Compound  Symmetry  System  Functional  Remark  Result  expt.
In$_4$Se$_3$S  P3m1, No. 156  -  PBE+D3  -  electron effective mass m* 0.08 m0  -
GaTe  -  sheet, +1.5% biaxial strain in its plane  PBE+D3(BJ)  -  electron affinity χ 3.85 eV  -
Zn$_2$SO$_4$  P2/c, No. 13  under biaxial strain of -0.75% in the (001) plane  DFT (LDA)  -  mean atomic volume 13.2 Å3/atom  -
intermetallic CoNiCuAl  I$\bar{4}$m2, No. 119  -  DFT-PBEsol  -  unit-cell parameter a 3.602 Å; unit-cell edge length c 6.915 Å; crystal density 7.704 g cm⁻³; average nearest-neighbor distance 2.496 Å  -
Na$_3$In$_2$Cl$_5$ (sodium indium chloride)  C2/m, No. 12  fixed Na$_3$Ag$_2$Cl$_5$ cell  DFT-PBEsol  -  calculated bandgap 2.24 eV  -
CaY$_2$Ge$_2$ (calcium yttrium germanide)  P4/mbm, No. 127  -  PET-OMat-S (machine-learned potential)  -  incompressibility 62 GPa  -
GaAlP$_2$ (gallium aluminum phosphide)  R3m, No. 160  under biaxial strain of -1.2% in the (0001) plane  DFT-PBEsol  -  unit-cell parameter a 3.811 Å; unit-cell edge length c 38.02 Å; crystal density 3.306 g cm⁻³; average nearest-neighbor distance 2.344 Å; smallest first-neighbour distance of gallium 2.341 Å; maximum first-shell Ga–neighbour separation r$_{max}$ 2.356 Å  -
SnSSe  -  two-dimensional (2D) nanosheet, isotropic in-plane strain of +4.8%  SCAN  doubtful  electron affinity χ 5.31 eV  -
Bi7As3  Cm  -  DFT-r2SCAN  -  calculated bandgap 0.00 eV  -
LaScO$_3$ (lanthanum scandium oxide)  R$\bar{3}$c, No. 167  -  DFT-PBEsol  -  calculated E$_g$^dir 3.995 eV  LaScO3 (Pnma): band gap = 6.0 eV (onset of optical conductivity)
Zr$_4$GeO$_{10}$  R$\bar{3}$m, No. 166  -  DFT-PBE  -  calculated bandgap 2.31 eV  -
rhombohedral BaTiO$_3$  -  P = 3 GPa  HSE03  -  calculated bandgap 3.64 eV  BaTiO3 (perovskite, P4mm) at ambient pressure: band gap = 3.3 eV (approximate)
Ca$_3$AsI$_3$  Pm$\bar{3}$m, No. 221  -  GW (G0W0 from PBE)  -  calculated bandgap 2.45 eV  -
MoReSe$_4$ (molybdenum rhenium selenide)  Cm, No. 8  fixed MoReS$_4$ cell  DFT (LDA)  -  N(E) within ~0.2 eV of E$_F$ 0.362 states/eV per atom  -
Pb$_2$ZrNbO$_6$ (lead zirconium niobium oxide)  Fm$\bar{3}$m, No. 225  under biaxial strain of +2.4% in the (001) plane  DFT-PBEsol  -  mean atomic volume 14.2 Å3/atom  -
GaAlAs2  P3m1  -  RPBE  without LO-TO splitting  highest-frequency Γ mode without LO–TO splitting 355 1/cm  -
rutile-type ZrO$_2$  P4$_2$/mnm, No. 136  under biaxial strain of -2.25% in the (001) plane  GW (G0W0 from PBE)  -  calculated E$_g$^dir 5.203 eV  unstrained ZrO2 (monoclinic, P21/c): smallest direct gap = 5.3 eV (electron energy loss spectroscopy)
NaLiFe$_2$P$_2$ (sodium lithium iron phosphide)  P4mm, No. 99  under biaxial strain of +1% in the (001) plane  DFT-PBEsol  -  unit-cell parameter a 3.739 Å; unit-cell edge length c 6.378 Å; crystal density 3.791 g cm⁻³; average nearest-neighbor distance 2.389 Å; smallest first-neighbour distance of sodium 2.863 Å; maximum first-shell Na–neighbour separation r$_{max}$ 3.739 Å  -
ZrTa8AlC6  P-6m2  +0.8% biaxial strain in the (0001) plane  DFT-PBEsol  -  unit-cell parameter a 3.137 Å; unit-cell edge length c 24.72 Å; crystal density 12.91 g cm⁻³; average nearest-neighbor distance 2.291 Å; smallest first-neighbour distance of aluminum 2.860 Å; maximum first-shell Al–neighbour separation r$_{max}$ 3.137 Å  -
intermetallic CoCu  I4$_1$/amd, No. 141  -  MACE-MPA-0 (machine-learned potential)  -  lowest zone-center optical phonon frequency (negative if imaginary) 140.4 1/cm  -
wurtzite InN  -  -  DFT-PBEsol  -  lowest zone-center optical phonon frequency (negative if imaginary) 83.58 1/cm  -
TiNi$_6$Ge$_3$Si$_3$  P$\bar{6}$m2, No. 187  -  PET-OMat-S (machine-learned potential)  without LO-TO splitting  highest-frequency Γ mode without LO–TO splitting 412 1/cm  -
Sc$_2$ZrSiO$_7$  Cm, No. 8  -  DFT-PBE  -  mean distance d$_{avg}$ of the 4 nearest atoms from the Zr site 1.986 Å  -
BiSbTe3  -  sheet  HSE06@PBE  doubtful  electron affinity χ 4.28 eV  -